Simulation summary

| Crystal | Method | Shear modulus [GPa] | Young's modulus [GPa] | lab value |
|---|---|---|---|---|
| cubic Laves phase Co₂Nb | r²SCAN | 87 | 230 | Young's modulus = 290 GPa (nanoindentation) |